| Formula | Symmetry | System | measured | Functional | Remark | Result |
|---|---|---|---|---|---|---|
| tetragonal ordered Sn0.1Si0.9 | I-4, tetragonal | - | - | GFN1-xTB (tight binding) | doubtful | mean electron effective mass 0.41 m_e |
| D023-ZrGa3 | - | - | - | PET-MAD-S 1.6 (machine-learned potential) | - | volume 17.1 Å³/atom |
| YAl3N4 | Cmmm | - | - | DFT (PBE) | without LO-TO splitting | highest zone-center phonon frequency 724 cm-1 |
| tetragonal RuIr2Co2 | I4/mmm, tetragonal | - | - | DFT (PBEsol) | - | formation energy 0.03 eV/atom |
| tetragonal Sc2O2Se | I4/mmm, tetragonal | - | - | DFT (PBE) | - | mean electron effective mass 3.20 m_e |
| GaSBr | - | two-dimensional structure, on the lattice of CrSBr | - | PW91 | - | computed band gap 1.06 eV |
| hexagonal ZrRh3B2 | P6/mmm, hexagonal | - | - | DFT (PBE) | - | density 9.147 g/cm³; mean distance to the nearest neighbour 2.326 Å; lattice constant a 5.374 Å; lattice constant c 3.060 Å; mean distance from the Rh site to its 4 nearest neighbours 2.179 Å |
| trigonal BeCd2Se2Te | P3m1, trigonal | - | - | DFT (PBE) | - | formation energy -0.53 eV/atom |
| CaSrGe2O6 | P4/mmm | - | - | DFT (PBE) | - | elastic constant C33 286.3 GPa; elastic constant C44 131.6 GPa |
| monoclinic ordered AlAs0.875Sb0.125 | Pm, monoclinic | +2% biaxial strain in the (001) plane | - | DFT (PBEsol) | - | energy relative to the unstrained cell 6.759 meV/atom; mean in-plane stress, positive in tension 2.280 GPa |
| rhombohedral HfSiC2 | R3m, rhombohedral | +2.25% biaxial strain in the (0001) plane | - | DFT (PBE) | - | volume 13.7 Å³/atom |
| MgCdZn2O4 | P3m1 | P3m1 order with 40% unlike pairs | - | MACE-MPA-0 (machine-learned potential) | - | energy relative to the P3m1 order with 20% unlike pairs -3.667 meV/atom |
| tetragonal Lu2VCrO6 | P4/mmm, tetragonal | - | - | DFT (PBE) | - | volume 11.0 Å³/atom |
| wurtzite Si0.5Ge0.5 | P63mc, hexagonal | -2% uniaxial strain along [1-100] | - | DFT (PBE) | - | energy relative to the unstrained cell 4.079 meV/atom; uniaxial stress, positive in tension -2.987 GPa |
| trigonal ordered Hg0.5Zn0.5S | P3m1, trigonal | - | - | DFT (PBE) | without LO-TO splitting | highest zone-center phonon frequency 307 cm-1 |
| TiTa2NbN4 | P2/m | at 1.5 GPa | - | r2SCAN meta-GGA | - | longest distance from Ta to its first shell of neighbours 2.213 Å; change in volume -0.457 % |
| corundum-type titanium sesquioxide | R-3c, rhombohedral | +1% uniaxial strain along [11-20] | unstrained Ti2O3 (corundum, R-3c): band gap = 0.1 eV (earlier experiment) | revPBE | - | computed band gap 0.00 eV |
| monoclinic Sn2InAl3O8 | Cm, monoclinic | - | - | PBEsol+D3 | - | computed band gap 1.24 eV |
| tetragonal Be3MgO4 | I-42m, tetragonal | - | - | PET-OMat-S (machine-learned potential) | - | volume 8.2 Å³/atom |
| cubic gold monofluoride (AuF) | Fm-3m, cubic | - | - | HSE06 hybrid DFT | - | computed band gap 0.00 eV |
| hexagonal MoSnS2Te2 | P-6m2, hexagonal | at 1.5 GPa | - | rev-vdW-DF2 | - | lattice constant a 3.561 Å; lattice constant c 12.47 Å; density 6.475 g/cm³; mean distance to the nearest neighbour 2.678 Å; shortest distance from Mo to its first shell of neighbours 2.730 Å; longest distance from Mo to its first shell of neighbours 2.730 Å |
| B2 cobalt monoaluminide | - | - | a = 2.854 Å (β), density = 6.04 g/cm³ (cubic, theoretical density) | DFT (PBEsol) | - | lattice constant a 2.822 Å; density 6.345 g/cm³; mean distance to the nearest neighbour 2.444 Å |
| hexagonal MoReTe4 | P-6m2, hexagonal | - | - | r2SCAN+rVV10 | - | net magnetic moment 0.16 μB/atom |
| trigonal ordered AlSe0.25S0.75 | P-3m1, trigonal | P-3m1 order with 17% unlike pairs | - | r2SCAN meta-GGA | - | mean electron effective mass 0.53 m_e |
| NaLiCl2 | P4/mmm | -3% biaxial strain in the (001) plane | - | DFT (PBE) | - | lattice constant a 3.747 Å; lattice constant c 5.563 Å; density 2.144 g/cm³; mean distance to the nearest neighbour 2.650 Å; shortest distance from Li to its first shell of neighbours 2.650 Å; longest distance from Li to its first shell of neighbours 2.782 Å |
| cubic Sr2TiGeO6 | Fm-3m, cubic | - | - | PBEsol+U | - | volume 11.4 Å³/atom |
| monoclinic FeCo3B4 | Pm, monoclinic | +0.5% uniaxial strain along [001] | - | DFT (PBE) | - | computed band gap 0.00 eV |
| monoclinic KNaH2Se2 | Pm, monoclinic | - | - | HSE06@PBE | - | computed band gap 3.17 eV |
| Pb3Zr2O7 | I4/mmm | - | - | DFT (PBE) | - | volume 15.5 Å³/atom |
| bcc magnesium metal | - | - | - | DFT (PBEsol) | - | density of states within about 0.2 eV of the Fermi level 0.430 states/eV per atom |
| orthorhombic FeCoSeTe | Pmm2, orthorhombic | - | - | rev-vdW-DF2 | - | volume 19.6 Å³/atom |
| Ca6CoNiTi2O12 | R32 | - | - | DFT (PBEsol) | - | formation energy -2.67 eV/atom |